formula  space group  method  remark  result  experiment
CdMoTeO6 (cadmium telluromolybdate)  P-421m, no. 113  r2SCAN  -  calculated band gap 3.55 eV  band gap 3.59 eV (tetragonal)
Tl2CdGeTe4  I-42m, no. 121  HSE06 with spin-orbit coupling where it matters, at 300 K  -  density-of-states mass of the electrons in HSE06 0.78 mₑ  -
GaSn2Bi  R3m, no. 160  Meep, on r²SCAN+rVV10  -  wire-grid extinction ratio at 193 nm 7.5 dB; wire-grid transmittance at 193 nm 27 %  -
Gd3CuO6  Amm2  r²SCAN+U  -  calculated band gap 0.53 eV  -
Ca2BiScO6  P21/c, no. 14  strained cells' levels (r²SCAN, without spin-orbit coupling)  -  electrons' deformation potential 3.9 eV  -
LiCoPO4 (lithium cobalt phosphate)  Cc, no. 9  HSE06, on the structure from r²SCAN+U  -  electronic permittivity 2.62  -
orthorhombic zinc monoantimonide  -  r2SCAN  -  bulk modulus 55 GPa  bulk modulus 54.75 GPa (single crystal, 300 K, Hill average of ultrasonic elastic constants)
Er2Cu9Ti12O36  P-3, no. 147  Boltzmann equation in r²SCAN+U  -  share of the lattice thermal conductivity that is tunnelling between modes at 300 K by the Boltzmann equation in r2SCAN+U 61.72 %; mean width of the phonons, as a share of their frequency, in r2SCAN+U at 300 K 3.5 %  -
Ga2SnBi2  I4/mmm, no. 139  r²SCAN+rVV10  -  shear modulus 12 GPa; Young's modulus 34 GPa  -
Pr4Re6O19  I23  r2SCAN  4f moments left out  largest atomic moment 0.46 μB; magnetisation 0.00 T; size of the spin polarisation at Fermi level 0.00 %; lead of parallel spins over the best other order -14 meV per magnetic atom  -
BaRhPb  C2/m, no. 12  Meep, on r²SCAN+rVV10  -  wire-grid extinction ratio at 248 nm 21.2 dB; wire-grid transmittance at 248 nm 43 %  -
Zr4TaN4  I4/m  Eliashberg theory (on r²SCAN's linear response, with PBEsol's spin-orbit correction)  -  product of λ and the phonons' mean square energy in r2SCAN, with any correction for spin-orbit coupling 765 meV²; logarithmic mean energy of the phonons that couple in r2SCAN, with any correction for spin-orbit coupling 29.8 meV  -